DFT results

Q: What does a test of r2SCAN+rVV10's magnetic order (no splitting calculated) give for orthorhombic CsYMnTe₃ (Cmcm)?
A: The HSE06-calculated average altermagnetic (AM) splitting of opposite-spin bands is 0.000 eV.

Task: estimate the HSE06 with spin-orbit coupling result for Th3P4-type Th₃As₄.
Answer: computed energy gap 0.45 eV
In the lab, it shows a band gap of 0.43 eV (experimental value quoted from the Gmelin handbook).

Q: What does r²SCAN give for orthorhombic calcium metaborate (CaB₂O₄) (Pna2₁)?
A: The enthalpy of formation is -2.91 eV atom⁻¹.
When CaB2O4 (orthorhombic) is measured, the formation enthalpy is -2077 kJ/mol (298 K).

Q: What does GGA-PBE give for monoclinic Cu₂B₂S₃ (C2/m) (nonmagnetic calculation)?
A: The computed minimum direct band gap is 2.19 eV.

Q: What does PBEsol, harmonic give for tetragonal Mg₃BeSe₄ (I4̄2m)?
A: The lowest zone-centre optic phonon wavenumber calculated with PBEsol (negative when imaginary) is 81 1/cm, the highest Γ-point phonon frequency without LO-TO splitting (PBEsol) is 463 1/cm, the minimum phonon wavenumber over wave vectors that double the unit cell (DFT-PBEsol, negative when imaginary) is 53 1/cm, the PBEsol frequency of the most unstable phonon mode (negative, or 0 if no mode is unstable) is 0 1/cm, the highest phonon frequency calculated with PBEsol is 483 1/cm and the average phonon wavenumber in GGA-PBEsol is 215 1/cm.

Task: estimate the HSEsol result for tetragonal AgCuB₂S₄ (I4̄).
Answer: enthalpy of formation -0.41 eV atom⁻¹

Task: estimate the HSE result for tetragonal strontium difluoride (SrF₂) (P4₂/mnm).
Answer: magnetic moment per atom 0.00 μ_B/atom

Task: estimate the r²SCAN result for tetragonal CaIr₄Zn₂Ge₂ (I4mm).
Answer: enthalpy of formation -0.40 eV atom⁻¹

Q: What does r²SCAN give for Ba2NiCoO5 (C2)?
A: The enthalpy of formation is -1.95 eV atom⁻¹.

Q: What does r²SCAN give for tetragonal MnU₂O₂Te₂ (P4̄m2)?
A: The maximum atomic magnetic moment μ_max is 4.20 μB, the spontaneous magnetization is 0.00 T and the energy gain of the FM state over the most stable alternative spin configuration is -51 meV per magnetic atom.

Q: What does r²SCAN give for orthorhombic CaBe(CO₃)F₂ (Pma2)?
A: The enthalpy of formation is -2.85 eV atom⁻¹.

Task: estimate the DD-r2SCANH with spin-orbit coupling result for monoclinic PaOF₃ (Cc).
Answer: bandgap difference (lowest direct − fundamental, DD-r2SCANH) 0.05 eV

Q: What does r²SCAN give for tetragonal UHf₄N₅ (I4/m)?
A: The magnetic moment per atom is 0.00 μ_B/atom.

Task: estimate the r²SCAN result for monoclinic copper(I) perrhenate (CuReO₄) (P2/c).
Answer: volumetric mass density 7.97 g cm⁻³, formation energy ΔEcp relative to the most competing phases -6 meV per atom and cohesive energy 5.24 eV atom⁻¹
Measurements on CuReO4 (phase not stated) find a density of 5.7 g/cm³.

Task: estimate the PBE0 result for cubic perovskite caesium lead fluoride.
Answer: computed energy gap 4.60 eV

Task: estimate the scattering in proportion to the density of states in r2SCAN with spin-orbit coupling result for orthorhombic Ta₃Rh₂IrSn₃ (Imm2) (temperature: 300, doping: 20).
Answer: Seebeck coefficient α with DOS-proportional scattering at an n-type carrier density of 10²⁰ cm⁻³ and 300 K -57 uV/K and Seebeck coefficient at 300 K and a hole concentration of 10²⁰ cm⁻³ (scattering rate proportional to the DOS) 267 uV/K